Computed values

At the DFT (PBEsol) level, PbRuP2 (R3m) (at 2 GPa) shows a calculated energy band gap of 0.00 eV.
At the PET-OMat-S (machine-learned potential) level, an isolated sheet of ZrSnS4 (isotropic in-plane strain of -0.5%) shows an E_strained − E_unstrained of 0.497 meV atom⁻¹ and an average in-plane stress (tensile positive) of -0.404 N/m.
According to DFT (r2SCAN), Mg3Zn3SSe5 (Cm) (+0.75% biaxial strain in the (001) plane) has a maximum first-shell bond length around zinc of 2.519 Å and a strain perpendicular to the (001) plane of -0.531 %.
At the HSEsol level, KMnF3 (P4/mmm) shows a largest local magnetic moment (spin contribution) of 4.629 μ_B. In experiments on KMnF3 (Pnma), the ordered moment is 4.8 μB (for Mn, 10 K, neutron powder diffraction).
According to DFT (PBE), Eu2SeTe (R-3m) (+1.6% isotropic strain within the (0001) plane) has an average volume per atom of 31.9 Å3/atom.
At the DFT (PBEsol) level, Sn3Ge5 (Pm) shows an a of 7.341 Å, a b of 4.248 Å, a unit-cell parameter c of 13.90 Å, a ρ_calc of 5.511 g cm⁻³, a mean NN distance of 2.565 Å and a conventional unit cell angle β of 90.04 °.
According to DFT (PBE), CuGaSSe (I212121) has a calculated energy band gap of 0.29 eV. Experimentally, CuGaSSe (I-42d) has an optical gap of 1.92 eV (absorption).
At the PBEsol0 level, orthorhombic SiS2 (Ibam) shows a calculated energy band gap of 4.39 eV.
According to DFT (PBE), TaNb2N3 (Amm2) (+1% [100] uniaxial strain) has an average volume per atom of 10.8 Å3/atom.
At the HSE06@PBE level, GeSi3O8 (Fmm2) shows a calculated direct band gap of 6.741 eV.
According to HSE06@PBE, an isolated sheet of CsF (cell parameters taken from TlF) has a calculated energy band gap of 5.09 eV.
According to SevenNet-l3i5 (machine-learned potential), VNbC2 (R-3m) has a ΔE_f of -0.45 eV atom⁻¹.
At the DFT (PBE) level, Zn2Hg2S3Se (Pmm2) ([100] axis strained by +1.6%, remaining dimensions unchanged) shows an E_strained − E_unstrained of 1.576 meV atom⁻¹ and a σ (uniaxial, tension positive) of 1.405 GPa.
At the DFT (PBE) level, Hf2TiVO8 (P-42m) shows a ΔE_f of -3.08 eV atom⁻¹.
According to DFT (PBE), CaHfTa2O8 (P2) (-2.4% [001] uniaxial strain) has an E_strained − E_unstrained of 4.425 meV atom⁻¹ and a σ (uniaxial, tension positive) of -4.464 GPa.
At the HSE06@PBE level, Mg3SnO4 (Cmmm) (cell parameters taken from Mg3ZnO4) shows a calculated direct band gap of 1.503 eV.
At the GW (G0W0 from PBE) level, wurtzite GaN shows a calculated energy band gap of 2.82 eV. In the lab, GaN (P63mc) shows a band gap of 3.4 eV (wurtzite, optical).
According to DFT (PBE), PtNiSi2 (Pmc21) (-3.6% uniaxial strain along [010]) has a density of states within about 0.2 eV of the Fermi energy of 0.213 states/eV per atom, an E_strained − E_unstrained of 9.420 meV atom⁻¹ and a σ (uniaxial, tension positive) of -6.269 GPa.
At the WC level, Ba2STe (R-3m) (+1.5% isotropic strain within the (0001) plane) shows a calculated energy band gap of 1.62 eV.
According to DFT (PBE), BaZrNi10 (P6/mmm) (+1% isotropic strain within the (0001) plane) has a density of states within about 0.4 eV of the Fermi energy of 1.195 states/eV per atom, an electron spin polarization in an energy window around E_F of -36.29 %, a largest local magnetic moment (spin contribution) of 0.417 μ_B, an E_strained − E_unstrained of 1.806 meV atom⁻¹ and an average in-plane normal stress (+ tensile, − compressive) of 2.272 GPa.
According to SevenNet-l3i5 (machine-learned potential), Sr2PbTiO6 (Fm-3m) has a ΔE_f of -2.37 eV atom⁻¹.
According to DFT (r2SCAN), Mo3Cr3Si2 (R32) (+3% [0001] uniaxial strain) has an average volume per atom of 13.2 Å3/atom.
At the DFT (PBEsol) level, CrPbO4 (Cmmm) (+1% isotropic strain within the (001) plane) shows a maximum first-shell bond length around lead of 2.234 Å and a strain perpendicular to the (001) plane of -0.723 %.
At the HSE06@PBE level, stishovite (SiO2) (P42/mnm) shows a calculated energy band gap of 7.74 eV. When SiO2 (P42/mnm) is measured, the optical gap is 8.75 eV (single crystal, 290 K, optical absorption threshold).
According to HSE06@PBE, In4P3As (Pmm2) has a calculated direct band gap of 1.176 eV.
At the PET-OMat-S (machine-learned potential) level, Mg3CdN2I2 (Cmm2) (+0.8% uniaxial strain along [010]) shows an average volume per atom of 23.1 Å3/atom.
At the PET-OMat-S (machine-learned potential) level, V2Al (P42/mnm) (-3.6% biaxial strain in the (001) plane) shows an average volume per atom of 13.5 Å3/atom.
According to MS2, YTaO4 (P21/c) has a conduction-band effective mass of 0.65 m₀.
According to MACE-MPA-0 (machine-learned potential), In2GaAs3 (P3m1) has an average volume per atom of 27.8 Å3/atom.
At the DFT (LDA) level, Mo2SeS3 (P3m1) (under biaxial strain of +1.6% in the (0001) plane, other dimensions fixed) shows a conduction-band effective mass of 0.61 m₀.
According to rev-vdW-DF2, ScGe2SbTe5 (P3m1) (-1% [11-20] uniaxial strain) (remark: doubtful) has a conduction-band effective mass of 0.18 m₀.
According to DFT (PBE), Pt2Te2SeS (Pm) has a Pt-site bond length averaged over the 6 nearest neighbours of 2.609 Å.